Lu,Ta-codoped polar orthorhombic Hf0.5Zr0.5O2 (Pca2₁) with 6.25% Lu and 6.25% Ta on the cation sites, fully relaxed Hf14Zr14Lu2Ta2O64 supercell, one special quasi-random structure | r²SCAN (remark: not checked against measurements) | a: 5.267 Å | b: 5.053 Å | c: 5.081 Å
orthorhombic La2Ni2In in #55, lattice parameters ordered b > a > c | r²SCAN | lattice constant a: 7.611 Å | lattice constant b: 15.413 Å | lattice constant c: 3.902 Å
planar-constrained hexagonal h-GaN with 8.33% of the cations replaced by Mg and 8.33% by Si, fully relaxed Ga40Mg4Si4N48 supercell, one special quasi-random structure | r²SCAN (remark: not checked against measurements) | a: 3.307 Å | c: 4.638 Å
perovskite polymorph of CaTiO3, (001)-oriented film under -3% biaxial strain, space group Pm, pseudocubic axes with a ≤ b | r2SCAN+rVV10 (remark: not checked against measurements) | lattice constant a: 3.694 Å | lattice constant b: 3.694 Å | lattice constant c: 3.938 Å | cell volume per formula unit: 53.74 Å3 | avg. ∠M–X–M (X = anion linking MX₆ octahedra): 152.5 degrees | max. cell-angle deviation from 90°: 0.9 degrees
rutile TiO2 with 2 Ti replaced by Bi and 1 oxygen vacancy in a supercell of 8 formula units, energetically most favorable arrangement found, stress-free monoclinic cell (Cm), referred to ideal rutile axes with a ≤ b | DFT-LDA (remark: not checked against measurements) | lattice constant a: 4.758 Å | lattice constant b: 4.758 Å | lattice constant c: 3.024 Å | cell volume per formula unit: 34.11 Å3 | max. cell-angle deviation from 90°: 4.4 degrees
(Mg, Mo)-codoped w-AlN with Mg on 12.5% and Mo on 4.17% of cation sites, fully relaxed Al40Mg6Mo2N48 supercell, one special quasi-random structure | GGA-PBEsol (remark: not checked against measurements) | a: 3.166 Å | c: 4.998 Å
LiIrIn2 in Fm-3m | RPBE | lattice constant a: 6.594 Å; vs observed: a = 6.464 Å (diffraction)
Mg+Hf co-substituted rocksalt AlN (cation-site fractions: 12.5% Mg, 12.5% Hf), fully relaxed Al36Mg6Hf6N48 supercell, one special quasi-random structure | r²SCAN (remark: not checked against measurements) | a: 4.163 Å